| compound | space group | system | theory | remark | highest-frequency Γ mode without LO–TO splitting [1/cm] | experiment |
|---|---|---|---|---|---|---|
| HgMgS2 | P63mc, no. 186 | - | DFT-LDA | without LO-TO splitting | 384 | - |
| CdCl4Hg | P-4m2, no. 115 | - | PBE+D3(BJ) | without LO-TO splitting | 261 | - |
| ottemannite Sn2S3 | Pnma | +3% biaxial strain in the (010) plane, other dimensions held | rVV10 | without LO-TO splitting | 286 | - |
| alpha-Co | P63/mmc, no. 194 | +2.4% biaxial strain in the (0001) plane | SevenNet-0 (machine-learned potential) | without LO-TO splitting | 270 | - |
| BiHgMg | F-43m, no. 216 | - | r2SCAN+D3(BJ) | without LO-TO splitting | 129 | - |
| CuBr | P63mc | on the lattice of CuCl | GGA-PBE | without LO-TO splitting | 229 | unstrained CuBr (F-43m): highest zone-centre phonon = 138 cm⁻¹ (single crystal, 80 K, Raman) |
| BaO6SrTi2 | Fm-3m, no. 225 | +3% uniaxial strain along [111] | GGA-PBEsol | without LO-TO splitting | 767 | - |
| Co3PtSi4 | R3, no. 146 | - | MACE-MPA-0 (machine-learned potential) | without LO-TO splitting | 377 | - |
| Cd2SeTe | R3m | - | GGA-PBEsol | without LO-TO splitting | 176 | - |
| GaInN2 | P3m1, no. 156 | - | GGA-PBE | without LO-TO splitting | 619 | - |
| cubic perovskite MgO3Sn | - | - | GGA-PBEsol | without LO-TO splitting | 783 | - |
| CdCl2 | R-3m, no. 166 | +1.5% uniaxial strain along [1-100], other dimensions held | PET-OMat-S+D3(BJ) (machine-learned potential) | without LO-TO splitting | 218 | - |